Simulation summary

crystal & symmetry & system & measured & theory & remark & result \\
\hline
Heusler LuCu2In & Fm-3m & - & - & DFT (PBEsol) & - & electronic DOS in a window of about ±0.2 eV centered on the Fermi energy 0.327 states/eV per atom; Fermi velocity averaged over the Fermi surface 7.238 10⁵ m/s \\
Nb2Hf3 & P3m1 & - & - & r2SCAN meta-GGA & doubtful: it includes the strain energy of another functional's geometry & ΔEf 0.21 eV per atom \\
W3MoS7Te & - & sheet, -2.4% biaxial strain in its plane & - & GFN1-xTB (tight binding) & - & elastic strain energy 13.65 meV atom⁻¹; mean in-plane 2D stress (positive = tensile) -3.182 N/m \\
indium monoselenide & I4/mcm & - & InSe (R3m): formation enthalpy -118 kJ/mol (powder, 298 K, standard enthalpy from Barin's thermochemical tables) & LAK & - & ΔEf -0.64 eV per atom \\